PW91 gives wurtzite SiGe (P63mc) a volume of 22 Å^3/atom.

RPBE gives MoCrTe$_{6}$ (#225) a theoretical bandgap of 0.0 eV.

GGA-PBEsol gives Ag$_{6}$Cu$_{6}$Sn$_{3}$Sb (#25) a cell parameter a of 4.511 Å, a lattice constant b of 5.783 Å, a length of lattice vector c of 9.955 Å, a density of 9.632 g/cm^3, an average nearest-neighbor distance of 2.748 Å and a min. Ag–1NN distance of 2.693 Å.

PET-MAD-S 1.6 (machine-learned potential) predicts that In2GaSb3 (I-4m2) has a formation energy from the elements of -0.2 eV per atom.

PET-OMAD-S (machine-learned potential) gives HfNi$_{4}$Sn (#216) (-1% biaxial strain in the (001) plane) an E$_{strain}$ of 1.771 meV atom⁻¹ and an average in-plane stress (tensile positive) of -2.169 GPa.

r²SCAN gives IrPt (R-3m) (+3% biaxial strain in the (10-10) plane) a length of lattice vector c of 13.79 Å, a density of 21.06 g/cm^3, an average nearest-neighbor distance of 2.733 Å, a min. Ir–1NN distance of 2.733 Å, a maximum distance from Ir to its first-shell neighbors of 2.850 Å and a lattice strain Δd/d$_{0}$ of the (10$\bar{1}$0) planes of -2.676 %.

When In0.5Ga0.5N (alloy, wurtzite, P63mc) is measured, the band gap is 1.75 eV (film, 295 K, optical absorption). DFT-LDA predicts that InGaN$_{2}$ (#8) has a theoretical E$_{g}$^dir of 0.562 eV.

SevenNet-0 (machine-learned potential) predicts that NaLaTi$_{2}$O$_{6}$ (#225) (at 6 GPa) has a volume of 12 Å^3/atom.

r²SCAN+D3(BJ) gives CdZn$_{2}$Te$_{3}$ (#156) a theoretical bandgap of 1.4 eV.

r²SCAN+rVV10 gives AlGaN$_{2}$ (#156) (remark: without LO-TO splitting) a highest-frequency Γ mode without LO–TO splitting of 724 cm^-1.

rev-vdW-DF2 predicts that HfTiS$_{4}$ (#164) (+2% biaxial strain in the (0001) plane) has an E$_{strain}$ of 7.963 meV atom⁻¹ and an average in-plane stress (tensile positive) of 3.155 GPa.

GGA-PBEsol gives Sr2RuSnO6 (No. 87) a density of states within about 0.4 eV of the Fermi energy of 0.364 states/eV per atom, a spin polarization ratio near the Fermi energy of -81.16 % and a maximum atom-resolved spin moment of 1.376 Bohr magnetons.